LaFeO3 [R-3c] by PBEsol -> mean atomic volume 11 Å3/atom [experiment: LaFeO3 (Pnma): volume 12.10 Å³/atom (50 K, diffraction)]